DFT results

Q: What does HSE06 give for inverse trirutile Mn2TeO6 in P21/c?
A: The calculated least direct gap is 1.90 eV.

Task: estimate the r2SCAN result for Ca3Ag2Al7 in R-3m.
Answer: volume 20 Å³/atom
As measured, it has a volume of 20.31 Å³/atom (diffraction).

Q: What does r2SCAN give for the (201) surface of Pd5CuIn2 in Pbam?
A: The surface energy is 1.2 J/m2.

Q: What does PET-MAD give for ZnSiAsP in I212121, No. 24 (temperature: 1000)?
A: The difference between the largest and the smallest expansion along the cell's axes, from 300 K to 1000 K, in dynamics under a universal potential is 2.9 10⁻⁶/K.

Q: What does a photodiode's simulation (drift-diffusion from r²SCAN and HSE06, with an input set by hand) give for CdIn2GeN4 in I-42m, No. 121 (wavelength: 850, thickness: 600, diameter: 5, bias: 1.2, gap: HSE06, bands: hse06, shift: 0.15) (remark: with an input set by hand)?
A: The photodiode bandwidth is 29.04 GHz, the quantum efficiency at 850 nm is 64 %, the bandwidth-efficiency product is 18.69 GHz and the saturation current density is 10694.0 A/cm².

Task: estimate the r2SCAN result for the (101) facet of Bi2Cu(SeO3)4 in P21/c, No. 14.
Answer: surface energy 0.4 J/m2

Task: estimate the r2SCAN result for RbAlS3 (rubidium aluminum sulfide) in Cc, No. 9.
Answer: bulk modulus 16 GPa

Q: What does r²SCAN, from the Fermi surface give for the Ca-Hg-Tl compound Ca2HgTl in Amm2, No. 38?
A: The mean plasma frequency is 3.63 eV.

Q: What does r²SCAN+rVV10 give for the Co-Ni compound Co4Ni3 in P63/m, No. 176?
A: The magnetic moment is 1.3 μB/atom.

Task: estimate the r²SCAN+rVV10 result for CaAl2Se4 (calcium aluminum selenide) in Cccm, No. 66.
Answer: volume 25 Å³/atom

Q: What does r²SCAN+rVV10 give for the (0001) facet of NaYS2 (sodium yttrium sulfide) in R-3m, No. 166?
A: The surface energy is 0.7 J/m2.

Q: What does HSE06 give for Te2O5 in P21?
A: The calculated least direct gap is 3.37 eV and the calculated band gap with spin-orbit coupling is 3.16 eV.

Q: What does HSE06 give for ZnAl4As4Se in R3m?
A: The calculated least direct gap is 2.48 eV.

Task: estimate the r2SCAN result for Mg2SnSiAs4 in I-4, No. 82.
Answer: shear modulus 28 GPa and Young's modulus 73 GPa

Q: What does r2SCAN give for Mn6Co5Ge (manganese cobalt germanide) in Pmmm, No. 47?
A: The formation energy is -0.2 eV/atom.

Q: What does r²SCAN+U, harmonic give for GaV3O9 (gallium vanadium oxide) in C2/c, No. 15?
A: The lowest optical phonon at Γ (negative if imaginary) by r2SCAN+U is 39 cm⁻¹, the highest phonon at Γ without the LO shift by r2SCAN+U is 1043 cm⁻¹, the lowest phonon among the waves that double the cell (negative if imaginary) by r2SCAN+U is 22 cm⁻¹ and the top of the phonon spectrum by r2SCAN+U is 1054 cm⁻¹.